With DD-r2SCANH, we obtain for hexagonal ZnTe (space group No. 186) a computed Eg (direct) of 2.469 eV. When ZnTe (P63mc) is measured, the band gap is 2.3 eV (nanostructure, micro-photoluminescence of single nanowires at room temperature).

Calculations on SnGeSiO6 (space group P312) (-4.5% biaxial strain in the (0001) plane, other dimensions held) with HSE06 yield a minimum optical phonon frequency ω_min at the Γ point (imaginary modes negative) of 224.4 1/cm.

With r2SCAN, we obtain for Cd2Sn2BiAs3 (space group No. 5) (remark: without LO-TO splitting) a highest phonon wavenumber at q = 0 (without LO–TO splitting) of 216 1/cm.

With r2SCAN, we obtain for NaAlTe2 (space group C2) an E_f of -0.79 eV/atom.

Calculations on TiZr2 (space group No. 191) with r2SCAN yield a minimum optical phonon frequency ω_min at the Γ point (imaginary modes negative) of 97.08 1/cm.

Calculations on Ba2AlGeP (space group No. 11) with PET-OMAD-S (machine-learned potential) yield an average volume per atom of 29.6 Å3/atom.

With r2SCAN, we obtain for Ga2BAlN3Sb (space group Pm) (on the lattice of Ga2BAlN3As) a minimum optical phonon frequency ω_min at the Γ point (imaginary modes negative) of -82.26 1/cm.

Calculations on LaPt4Ag (space group No. 187) with r2SCAN yield an average volume per atom of 19.0 Å3/atom.

With WC, we obtain for beta-KrF2 (space group No. 136) (at 0.5 GPa) a computed Eg (direct) of 2.989 eV.

Calculations on Ti4ZnInO2 (space group P-6m2) with r2SCAN+D3(BJ)-ATM+SOC yield a DOS within ~0.2 eV of EF of 0.662 states/eV per atom.

With r2SCAN, we obtain for Sc3Ru2Ni (space group No. 65) an E_f of -0.61 eV/atom.

With r2SCAN, we obtain for Pt4SiGe3 (space group R3m) (on the lattice of Sn4SiGe3) (remark: doubtful: a control may not isolate what it is meant to, or may not be quite as described) a minimum optical phonon frequency ω_min at the Γ point (imaginary modes negative) of 13.66 1/cm.